PBEsol+SOC run on Mn3Ge (P63/mmc) finished: density of states within about 0.2 eV of the Fermi level = 1.273 states/eV per atom, largest spin moment on one atom = 1.463 μB, largest orbital moment on one atom, in size = 0.013 μB; vs experimental value: ordered moment = 2.2 μB (for Mn, give or take 0.1, at 10 K, by polarised neutron diffraction, on a single crystal)
LDA run on Ti5Ga (Cmmm), under uniaxial strain of +1% in the [001] direction finished: density of states within about 0.2 eV of the Fermi level = 1.324 states/eV per atom
HSE06 run on TiAl5 (C2/m), cell parameters taken from NiAl5 finished: density of states within about 0.2 eV of the Fermi level = 0.463 states/eV per atom
vdW-DF3-opt2 run on TiVW2N2 (Imm2) finished: density of states within about 0.2 eV of the Fermi level = 0.483 states/eV per atom
HSE06 run on AlSb (P63/mmc), +2% biaxial strain in the (0001) plane, other dimensions held finished: density of states within about 0.2 eV of the Fermi level = 0.299 states/eV per atom, mean Fermi velocity = 8.652 10⁵ m/s, mean in-plane stress, positive in tension = 2.793 GPa
TPSS run on W5Nb3 (Pm) finished: density of states within about 0.2 eV of the Fermi level = 0.781 states/eV per atom
vdW-DF-cx run on VPtGe (P21/m) finished: density of states within about 0.2 eV of the Fermi level = 0.528 states/eV per atom
vdW-DF3-opt1 run on BaPdTe (P-6m2) finished: density of states within about 0.2 eV of the Fermi level = 0.069 states/eV per atom
r2SCAN+D3(BJ)-ATM run on VZn3 (Fm-3m) finished: density of states within about 0.2 eV of the Fermi level = 0.399 states/eV per atom, mean Fermi velocity = 4.641 10⁵ m/s, spin polarisation near the Fermi level = 47.79 %
rVV10 run on Pt3Se4Te2 (P3m1), at 2 GPa finished: density of states within about 0.2 eV of the Fermi level = 0.349 states/eV per atom
AM05 run on Rh4Ni (I4/m) finished: density of states within about 0.2 eV of the Fermi level = 1.531 states/eV per atom
LDA run on RuRh2Al3 (P4/mmm), on the lattice of RuCo2Al3 finished: density of states within about 0.2 eV of the Fermi level = 0.239 states/eV per atom
LDA run on MgIr2Al3 (P4/mmm) finished: density of states within about 0.2 eV of the Fermi level = 0.296 states/eV per atom
PBEsol run on MgYNiCu (F-43m) finished: density of states within about 0.2 eV of the Fermi level = 0.662 states/eV per atom, mean Fermi velocity = 5.414 10⁵ m/s, shear modulus (Hill average) = 28.70 GPa, Young's modulus (Hill average) = 77.37 GPa, elastic constant C11 = 122.5 GPa, elastic constant C12 = 65.97 GPa
LDA run on A15 Mo3Al (Pm-3n) finished: density of states within about 0.2 eV of the Fermi level = 0.440 states/eV per atom
PBEsol run on Y2C (Cmcm) finished: density of states within about 0.2 eV of the Fermi level = 0.925 states/eV per atom, energy relative to the R-3m structure = 89.04 meV/atom
LDA run on LaMn2Si2 (I4/mmm) finished: density of states within about 0.2 eV of the Fermi level = 0.646 states/eV per atom, spin polarisation near the Fermi level = -4.54 %, largest spin moment on one atom = 1.614 μB; vs experimental value: ordered moment = 2.4 μB (for Mn, 2 K, neutron diffraction)
LDA run on TaRh2Cu (Pmmm) finished: density of states within about 0.2 eV of the Fermi level = 0.385 states/eV per atom, mean Fermi velocity = 3.119 10⁵ m/s
r2SCAN run on Hf5AlN4 (I4/m), P = 6 GPa finished: density of states within about 0.2 eV of the Fermi level = 0.291 states/eV per atom
HSE06 run on V2MoAu (P4/mmm) finished: density of states within about 0.2 eV of the Fermi level = 0.824 states/eV per atom, mean Fermi velocity = 3.364 10⁵ m/s
HSEsol run on Mg2Pd2Al (Immm), under uniaxial strain of +1.5% in the [001] direction finished: density of states within about 0.2 eV of the Fermi level = 0.324 states/eV per atom
LDA run on ScPdIn5 (P4/mmm) finished: density of states within about 0.2 eV of the Fermi level = 0.389 states/eV per atom
r2SCAN run on TaFeCoSi (F-43m) finished: density of states within about 0.2 eV of the Fermi level = 0.202 states/eV per atom, mean Fermi velocity = 3.055 10⁵ m/s, spin polarisation near the Fermi level = 99.78 %, largest spin moment on one atom = 1.208 μB
HSE06 run on Cr2Ta2C3 (C2/m), (010) biaxial strain, ε∥ = +3%, ε⊥ = 0 finished: density of states within about 0.2 eV of the Fermi level = 0.263 states/eV per atom, energy relative to the unstrained cell = 38.11 meV/atom, mean in-plane stress, positive in tension = 17.60 GPa